rVV10 gives C7H8S (space group P2_1) (+3.6% (010) biaxial strain, out-of-plane dimension fixed) a calculated lowest direct bandgap of 3.484 eV.
GW (G0W0 from PBEsol) predicts that Rb2CaMgSb2 (space group P-4m2) (+1% uniaxial strain along [001], other dimensions held) has a calculated lowest direct bandgap of 1.825 eV.
DFT-HSE06 predicts that Mg2PbSnS4 (space group P2/m) has a calculated lowest direct bandgap of 1.525 eV.
DFT-r2SCAN gives baddeleyite-type TaNO (pressure: 15 GPa) a calculated lowest direct bandgap of 2.501 eV. Measurements on TaNO (P21/c) at ambient pressure find a smallest direct gap of 2.67 eV (powder, optical).